Q: What does r2SCAN give for InHfSc<sub>2</sub>C (#123)?
A: The a is 4.523 Å, the c-axis lattice parameter is 4.511 Å, the density ρ is 7.111 g/cm³, the average nearest-neighbour interatomic distance is 2.446 Å, the minimum first-shell distance around In is 3.194 Å and the largest In–ligand distance in the first coordination shell is 3.198 Å.

Task: estimate the SOGGA result for Sn<sub>2</sub>Au<sub>5</sub>Ag (#139).
Answer: average volume per atom 18 Å3/atom

Q: What does GAM give for ZnSbS (#31)?
A: The density of states N(E) averaged over approximately E<sub>F</sub> ± 0.2 eV is 0.120 states/eV per atom.

Q: What does PBEsol give for aluminum tantalate (AlTaO<sub>4</sub>) (#88)?
A: The ε(0) is 22.

Q: What does PET-OMAD-S (machine-learned potential) give for gamma-magnesium orthogermanate ([001] axis strained uniaxially by +3%)?
A: The lowest q = 0 optical phonon frequency ν<sub>opt</sub> (minus sign if imaginary) is 178.0 cm^-1.

Task: estimate the OFR2 result for AuNbTaHf (#216).
Answer: average volume per atom 18 Å3/atom

Task: estimate the r2SCAN+D3(BJ)+SOC result for RbTaSBr4 (C2).
Answer: average volume per atom 31 Å3/atom

Q: What does evGW@r2SCAN give for Ga4Al2P3As3 (P-4m2)?
A: The computed smallest direct gap is 2.268 eV.

Q: What does r2SCAN give for ordered MgS0.25Se0.25Te0.5 (P3m1)?
A: The m<sub>h</sub>* (harmonic average over directions) is 0.563 m0.

Task: estimate the vdW-DF-cx+SOC result for ZnFe<sub>6</sub>Ge (#123).
Answer: magnetic moment per atom 1.7 Bohr magnetons per atom

Q: What does r2SCAN give for Ca6HfSe2S6 (Fm-3m) (remark: without LO-TO splitting)?
A: The highest-frequency Γ mode without LO–TO splitting is 305 cm^-1.

Q: What does r2SCAN give for Al3GaO4 (P1)?
A: The average volume per atom is 15 Å3/atom.

Q: What does LDA give for RhMoZrHf (#99)?
A: The average volume per atom is 17 Å3/atom.

Task: estimate the r2SCAN result for cubic vacancy-ordered double perovskite rubidium hexaiodotellurate (cell parameters taken from Cs<sub>2</sub>TeI<sub>6</sub>).
Answer: average nearest-neighbour interatomic distance 3.235 Å and average nearest-neighbor distance at the 12-coordinate Rb site 4.207 Å

Task: estimate the LDA result for Sc2Se3 (C2/m).
Answer: shear sound speed (polycrystalline) 2.555 km s⁻¹ and Θ<sub>D</sub> (elastic) 299.5 K

Task: estimate the LDA result for Zn<sub>3</sub>PbTeS<sub>3</sub> (#6).
Answer: computed band-gap energy 1.1 eV

Task: estimate the r2SCAN result for Ca2MgPAs (Cmc21) (+2.4% biaxial strain in the (010) plane, other dimensions held).
Answer: lowest q = 0 optical phonon frequency ν<sub>opt</sub> (minus sign if imaginary) 96.30 cm^-1, mean electronic dielectric constant ε<sub>∞</sub> 7.396 and polarization-averaged long-wavelength refractive index 2.720

Task: estimate the revTPSS result for Cu<sub>3</sub>AsSe<sub>3</sub>S (#160) (external pressure of 4 GPa).
Answer: density of states N(E) averaged over approximately E<sub>F</sub> ± 0.2 eV 0.323 states/eV per atom

Q: What does HSE06 give for Pd<sub>3</sub>La<sub>4</sub>O<sub>8</sub> (#139) ((001) plane strained biaxially by -0.8%)?
A: The density of states N(E) averaged over approximately E<sub>F</sub> ± 0.4 eV is 0.135 states/eV per atom, the strain-induced change in total energy is 2.545 meV per atom and the mean in-plane normal stress in the tension-positive convention is -3.470 GPa.

Q: What does rSCAN give for Pb<sub>3</sub>Nb<sub>5</sub> (#65)?
A: The density of states N(E) averaged over approximately E<sub>F</sub> ± 0.2 eV is 0.658 states/eV per atom.

Q: What does HSE06 give for PtLaAs (#109) ((110) plane strained biaxially by -1.5%)?
A: The density of states N(E) averaged over approximately E<sub>F</sub> ± 0.2 eV is 0.324 states/eV per atom, the strain-induced change in total energy is 6.357 meV per atom and the mean in-plane normal stress in the tension-positive convention is -3.079 GPa.

Task: estimate the AM05 result for In<sub>3</sub>PO<sub>7</sub> (#160) (remark: doubtful).
Answer: m<sub>h</sub>* (harmonic average over directions) 3.039 m0

Task: estimate the HSE06 result for NbAs (P4/nmm) (on the lattice of HfAs).
Answer: computed band-gap energy 0.0 eV
As measured, unstrained NbAs (I41md) has a band gap of 0 eV (a metal, no gap).

Task: estimate the HSE06 result for Ag<sub>2</sub>PdNiO<sub>4</sub> (#10).
Answer: computed band-gap energy 1.1 eV